Formula	Space group	Method	Result	experimental value
As2Se3	C2/m, no. 12	HSE06+D3	unit-cell parameter a 13.76 Å; b 3.704 Å; cell parameter along the c axis 9.501 Å; ρ 5.324 g/cc; average distance from each atom to its closest neighbor 2.457 Å; cell angle beta (conventional cell) 94.85 deg	a = 13.37, b = 3.73, c = 9.31 Å (powder, diffraction, on the paper's own axes); As2Se3 (amorphous): density 4.62 g/cm³ (290 K)
ordered Zn0.5Hg0.5S0.25Se0.75	P3m1, no. 156	GAM	calculated bandgap energy 0.00 eV	-